First-principles data

## C3H5NS2 in #2, at 1.5 GPa
r²SCAN+D3(BJ) results
cell volume per atom: 10 A^3/atom
lab value: C3H5NS2 (P-1) at ambient pressure: volume 11.34 Å³/atom (120 K, diffraction)

## YZr2Au4Zn in R-3m, on the lattice of YZr2Rh4Zn
r²SCAN results
calculated energy gap: 0.0 eV

## Co5Al in #38, no spin
GGA-PBEsol results
a: 3.944 Å
b: 2.493 Å
crystal density: 8.565 g/cm3
average nearest-neighbor distance: 2.410 Å

## BaLi2Si in P63/mmc
PET-MAD-S 1.6 (machine-learned potential) results
cell volume per atom: 24 A^3/atom
lab value: BaLi2Si (Pmmn): volume 25.00 Å³/atom (diffraction)

## MnNi5P in P4/mmm
MACE-MPA-0 (machine-learned potential) results
bulk elastic modulus: 185 GPa

## SrPd2SnP in #107
SevenNet-l3i5 (machine-learned potential) results
cell volume per atom: 21 A^3/atom

## SnNi3S4 in #215
PBEsol+SOC results
DOS near EF (about ±0.2 eV): 0.933 states/eV per atom

## PuSbTe in #129
GGA-PBEsol results
cell volume per atom: 27 A^3/atom

## PNO2F6 in C2/m, at 2 GPa
LDA results
remark: doubtful
conduction-band effective mass: 9.18 m₀

## GdRhGa in #63
r²SCAN results
DOS near EF (about ±0.2 eV): 0.451 states/eV per atom
spin polarization around the Fermi energy: 9.69 %
largest local magnetic moment (spin contribution): 6.900 Bohr magnetons

## NiMoF6 in #148, -1.2% uniaxial strain along [0001]
HSE results
a: 5.246 Å
length of lattice vector c: 13.73 Å
crystal density: 4.090 g/cm3
average nearest-neighbor distance: 1.957 Å
shortest Mo–X distance (X in the first shell): 1.950 Å
longest Mo bond length in the first coordination shell: 1.950 Å

## MgCu2TiTe4 in #82
HSE results
crystal density: 5.099 g/cm3
average nearest-neighbor distance: 2.633 Å
a: 6.158 Å
length of lattice vector c: 12.19 Å
average distance from the Te site to its 4 nearest neighbors: 2.659 Å

## Hf5TaAg2 in #115, +1.2% uniaxial strain along [001]
HSE results
calculated energy gap: 0.0 eV

## InGaB2As4 in #8, at 2.5 GPa
LDA results
cell volume per atom: 18 A^3/atom

## SrTa2V2O11 in #8
mTASK results
conduction-band effective mass: 1.16 m₀

## N2S3O in #9
HSEsol results
calculated direct band gap: 3.167 eV